With PET-OMat-S+D3(BJ) (machine-learned potential), we obtain for MgGa2Se4 (R-3m) (on the lattice of MgAl2Se4) (remark: without LO-TO splitting) a maximum zone-center phonon frequency (no LO-TO splitting) of 317 cm-1.
Calculations on Ti$_{2}$SnO$_{6}$ (P$\bar{3}$1m) with MS1 yield a conduction-band effective mass of 0.85 mₑ.
Calculations on LuIrF6 (R-3) with PBEsol yield a minimum optical phonon frequency ω$_{min}$ at the Γ point (imaginary modes negative) of 84.32 cm-1.
With LDA, we obtain for Ta$_{3}$Pd (Pm$\bar{3}$n) an average volume per atom of 16.6 Å³/atom.
With PET-OMAD-S (machine-learned potential), we obtain for LaRu$_{2}$Ga$_{2}$ (I4/mmm) (remark: doubtful: it relaxed to a cell whose proportions differ from the given one's by over 8%) a minimum optical phonon frequency ω$_{min}$ at the Γ point (imaginary modes negative) of 47.24 cm-1.
With MACE-MPA-0 (machine-learned potential), we obtain for Sr$_{2}$Ti$_{2}$SnO$_{8}$ (C2/m) a highest Γ-point phonon frequency of the simulation cell of 625.2 cm-1.
Calculations on ordered Sn$_{0.6}$Ge$_{0.2}$Si$_{0.2}$ (R3m) with LDA (remark: without LO-TO splitting) yield a maximum zone-center phonon frequency (no LO-TO splitting) of 359 cm-1.
With rVV10, we obtain for NaCl-type cadmium sulfide (+1% biaxial strain in (110), no Poisson relaxation) (remark: without LO-TO splitting) a maximum zone-center phonon frequency (no LO-TO splitting) of 116 cm-1. In the lab, CdS (F-43m) shows a highest zone-centre phonon of 246 cm⁻¹ (film, 4.1 nm, 100 K, in situ resonant Raman).